Calculated properties

| Crystal | Symmetry | Case | Theory | Remark | Result | measured |
|---|---|---|---|---|---|---|
| chalcopyrite AgGaTe<sub>2</sub> | - | Co substituting for Ag, 1 in 10 | BEEF-vdW | doubtful: the moment doesn't fit the electron count, so bands are partly filled on this k-mesh | calculated widest gap near the Fermi level 0.332 eV; calculated gap between filled and empty levels 0.000 eV | undoped AgGaTe2 (I-42d): band gap = 1.36 eV |
| Ti<sub>4</sub>GeC<sub>2</sub>Bi | P-6m2 | - | PBEsol | - | lowest optical phonon at the zone centre (negative if imaginary) 61.90 cm⁻¹ | - |
| In<sub>2</sub>Al<sub>3</sub>PSb<sub>4</sub> | Imm2 | neutral Al monovacancy (site 2 of 3), 50-atom cell | r2SCAN | - | mean outward shift of the defect site's first shell of neighbours 0.013 Å; largest shift of a host atom 0.272 Å | - |
| BaVAsO6 | P312 | - | HLE16 | doubtful | electron effective mass 1.47 m_e | - |
| BeCdHgTe<sub>3</sub> | Cm | (010) facet, 6.5 Å film | PBEsol | - | surface energy 0.27 J/m2 | - |
| Ca4Cd2AsPSb2 | Cm | - | r2SCAN | - | density 4.423 g/cm³; mean distance to the nearest neighbour 2.818 Å; lattice constant a 16.45 Å; lattice constant b 4.405 Å; lattice constant c 7.615 Å; β of the conventional cell 90.14 ° | - |
| La<sub>3</sub>SnSb<sub>2</sub> | Immm | - | AM05 | - | volume 33.7 Å³/atom | - |
| WTiO<sub>4</sub> | Pmc2<sub>1</sub> | N substituting for O (next to 2 W), 1 in 16 | r2SCAN | - | lattice constant a 3.881 Å; lattice constant b 9.065 Å; lattice constant c 5.613 Å; mean distance from the doped site to its 2 nearest neighbours 1.827 Å; change in volume per atom 1.663 % | - |
| MgIn<sub>2</sub>Se<sub>4</sub> | I-42m | (101) facet, 5.2 Å film | HSE06 | - | electron affinity 4.55 eV | - |
| FrLuSe<sub>2</sub> | R-3m | - | PET-MAD-S 1.6+D3(BJ) (machine-learned potential) | - | elastic constant C44 17.31 GPa; Poisson's ratio (Hill average) 0.249; longitudinal speed of sound in a polycrystal 2.975 km/s; transverse speed of sound in a polycrystal 1.720 km/s; elastic Debye temperature 179.2 K | - |
| PtZn<sub>3</sub> | C2/m | neutral Pt antisite on the Zn site (site 3 of 3), 32-atom cell | HSE06 | - | density of states within about 0.4 eV of the Fermi level 0.264 states/eV per atom | - |
| Ir<sub>8</sub>Al | I4/mmm | - | PET-OMat-S (machine-learned potential) | - | volume 14.5 Å³/atom | - |